Simulation summary

When Y₂Co₅Si₄ in #69 is calculated with r2SCAN, the atomic volume is 14.3 A^3/atom.
When AuPb₂ in #140 is calculated with r2SCAN, the atomic volume is 26.2 A^3/atom. As measured, it has a volume of 25.13 Å³/atom (diffraction).
When C10H12Cl2N4O2Zn in P-1 is calculated with r2SCAN+rVV10, the atomic volume is 10.5 A^3/atom.
We ran r2SCAN on YbAg₃Al₂ in #65 and found that its atomic volume is 19.2 A^3/atom.
We ran r2SCAN+U+rVV10 on RbNiInCl6 in P312 and found that its atomic volume is 28.5 A^3/atom.
We ran r2SCAN+rVV10 on K₄CuAuSb₂ in #12 and found that its atomic volume is 32.1 A^3/atom.
When Sc4BS3 in Cmmm is calculated with r2SCAN, the atomic volume is 17.2 A^3/atom.
When CaSc5In3 in P63/mcm is calculated with r2SCAN, the atomic volume is 24.1 A^3/atom.
We ran r2SCAN on Y₅Ni₂Zn in #140 and found that its atomic volume is 23.7 A^3/atom.
When K₂SrNb₆Cl₁₈ in #148 is calculated with r2SCAN, the atomic volume is 24.7 A^3/atom. Experimentally, K2SrNb6Cl18 (R-3) has a volume of 24.00 Å³/atom (273 K, diffraction).
When YMgAu4Zn2 in R-3m is calculated with r2SCAN, the atomic volume is 18.3 A^3/atom.
We ran r2SCAN on Ba₃Ag₉Au₂ in #71 and found that its atomic volume is 24.2 A^3/atom.